Simulation summary

| formula | symmetry | functional | result | experiment |
|---|---|---|---|---|
| rhombohedral InGa2AlP4 | R3m | LDA | computed widest gap near the Fermi level 0.796 eV; computed gap between filled and empty levels 0.796 eV | - |
| BiInSe3 | R3m | HSE06@PBE | computed band gap 0.9 eV | BiInSe3 (alloy, R-3m): band gap = 0.85 eV (film, optical) |